Calculated properties

Cs3KSe2 (P-4m2)
functional: DFT-PBEsol
computed band gap: 1.7 eV

tetragonal NaAgF4 (I4/mcm, no. 140)
functional: DFT-r2SCAN
computed band gap: 1.8 eV

BeTe (R-3m)
functional: HSE12
computed band gap: 2.8 eV
experiment: BeTe (zincblende, F-43m): band gap 2.7 eV

PbSn2ZnSeS3 (Cm)
functional: DFT-r2SCAN
computed band gap: 1.2 eV

2H-VSe2 (P63/mmc)
functional: LDA (VWN)
computed band gap: 0.0 eV

tetragonal TaIr2Cu (I4/mmm, no. 139)
functional: OFR2
computed band gap: 0.0 eV

orthorhombic BeHg3S2Se2 (Fmm2, no. 42)
functional: r²SCAN+D3(BJ)
computed band gap: 0.6 eV

triclinic Li2CaMgBr4Cl2 (P1, no. 1)
functional: DFT-HSE06
computed band gap: 5.9 eV

monoclinic InGa5Se5S (Cm, no. 8), pressure: 1 GPa
functional: HSE06+D3(BJ)
computed band gap: 1.6 eV

monoclinic Fe2B (diiron boride) (C2/m, no. 12)
functional: DFT-r2SCAN
computed band gap: 0.0 eV
experiment: Fe2B (I4/mcm): band gap 0 eV (a metal, no gap)

monoclinic NaInZrSe3 (P21/m, no. 11)
functional: r²SCAN0
computed band gap: 1.7 eV

monoclinic In3GaAs2NSb (Cm, no. 8)
functional: DFT-HSE06
computed band gap: 0.0 eV

ScBi2S4Br (C2/m)
functional: DD-PBE0+SOC
computed band gap: 2.0 eV

YScCS (P-6m2)
functional: HISS
remark: doubtful
computed band gap: 0.9 eV

tetragonal CaIr2SiP (I4mm, no. 107), in the CaCo2SiP lattice
functional: DFT-r2SCAN
computed band gap: 0.0 eV

Ti2O (Pnnm), on the lattice of Zr2O
functional: DFT-r2SCAN
computed band gap: 0.0 eV

6H-silicon carbide, (0001) biaxial strain, ε = +1.6%
functional: DFT-HSE06
computed band gap: 2.9 eV
experiment: unstrained SiC (6H, P63mc): band gap 3.0 eV (300 K, indirect)

zinc-blende mercury selenide, (111) biaxial strain, ε = -2%
functional: DFT-r2SCAN
computed band gap: 0.0 eV
experiment: unstrained HgSe (F-43m): band gap 0.0 eV (zero-gap material)

monoclinic GeBiF5 (C2/c, no. 15)
functional: DFT-r2SCAN
computed band gap: 3.5 eV

rhombohedral Sn2Bi2STe4 (R3m, no. 160)
functional: mBEEF
computed band gap: 0.5 eV

monoclinic BiY3Se6 (Pm, no. 6)
functional: r²SCAN+D3(BJ)
computed band gap: 1.9 eV

orthorhombic HOF (P212121, no. 19), pressure: 1 GPa
functional: DD-RSH-CAM
computed band gap: 11.9 eV

tetragonal NbWC (P4/nmm, no. 129)
functional: HISS
computed band gap: 0.0 eV

orthorhombic CuIr3 (Cmmm, no. 65), +1.2% axial strain in the [100] direction
functional: DFT-PBEsol
computed band gap: 0.0 eV